Within M08-SO, BaCdBiH (P4/nmm) is found to have a median optical excitation energy of 5.264 eV. TaTe2 (P-6m2, no. 187) was studied in r2SCAN+D3(BJ), where its volume equals 27 Å³ per atom. Measurements on TaTe2 (C2/m) find a volume of 26.32 Å³/atom (diffraction). Ca2Pd4SnGeSi2 (P4mm) (2 + 2 superlattice) was studied in rMS-RPBEl, where its N(E) within ~0.4 eV of E_F equals 0.487 states/eV per atom. HfLi2Au2Hg (Cm, no. 8) was studied in HSE06, where its volume equals 18 Å³ per atom. Within PBEsol, Fe2CoPt (I4/mmm, no. 139) is found to have an a of 3.653 Å, a unit-cell parameter c of 7.270 Å, a density of 12.52 g/cm3, a mean NN distance of 2.577 Å and a mean separation ⟨d⟩ between iron and its 12 closest neighbors of 2.579 Å. Within HSE06, VWB4 (Pmma, no. 51) (2 + 2 superlattice) is found to have a N(E) within ~0.4 eV of E_F of 0.318 states/eV per atom. Pt2TeSeS2 (P3m1, no. 156) (1 + 1 superlattice) was studied in OFR2, where its theoretical E_gap equals 0.0 eV. Within SevenNet-l3i5 (machine-learned potential), NbCuNi (Imma) (1 + 1 superlattice) is found to have an elastic Debye temperature θ_D of 377.7 K. TaNb2In (P2/c, no. 13) (2 + 2 superlattice) was studied in r2SCAN, where its N(E) within ~0.4 eV of E_F equals 0.717 states/eV per atom. ordered AlSb0.5As0.5 (Cmmm, no. 65) (1 + 1 superlattice) was studied in r2SCAN, where its hole effective mass (harmonic mean over directions) equals 0.360 m_e and its median optical excitation energy equals 4.341 eV. Within MVS, CaF2-type NiSi2 is found to have a theoretical E_gap of 0.0 eV. Co2NiCuIn4 (Pmm2, no. 25) was studied in AM05, where its theoretical E_gap equals 0.0 eV. MgCu2SnSe4 (P-42m, no. 111) was studied in PBEsol, where its N(E) within ~0.4 eV of E_F equals 0.233 states/eV per atom. Within HSE06, IrRh2Al3 (P4/mmm) is found to have a N(E) within ~0.4 eV of E_F of 0.197 states/eV per atom. Within PET-MAD-S 1.6 (machine-learned potential), Nb3Te (Pm-3n) is found to have a formation energy of -0.2 eV atom⁻¹. Within HSE06, LaCoGa2Bi (P4/mmm, no. 123) is found to have a volume of 23 Å³ per atom. Within r2SCAN+D3(BJ)-ATM+SOC, Mo6MgCd (P-4m2) (2 + 2 superlattice) is found to have a formation energy of 0.3 eV atom⁻¹. MgZnSn2Sb4 (P222_1, no. 17) (2 + 2 superlattice) was studied in HSE06, where its theoretical E_gap equals 0.7 eV. Li2WS3 (R-3c, no. 167) was studied in PET-OMat-S (machine-learned potential), where its formation energy equals -0.8 eV atom⁻¹. Within HSE06, ZnHgAs2P2 (R3m, no. 160) (2 + 2 superlattice) is found to have a theoretical E_gap of 0.0 eV. YTaO4 (Cmc2_1, no. 36) was studied in r2SCAN, where its formation energy equals -3.5 eV atom⁻¹. As measured, YTaO4 (M' monoclinic, P2/c) has a formation enthalpy of -2067 kJ/mol, or -3.571 eV/atom (powder, 298 K, oxide melt solution calorimetry with literature oxide enthalpies). Be4CoAl (F-43m) was studied in PET-OMat-S (machine-learned potential), where its K_0 equals 147 GPa. ZrNbVMn (P4/mmm, no. 123) (1 + 1 superlattice) was studied in BEEF-vdW, where its formation energy equals 0.0 eV atom⁻¹. Within HSE06, Pd3Cu2Sb (Cmmm, no. 65) is found to have a volume of 15 Å³ per atom.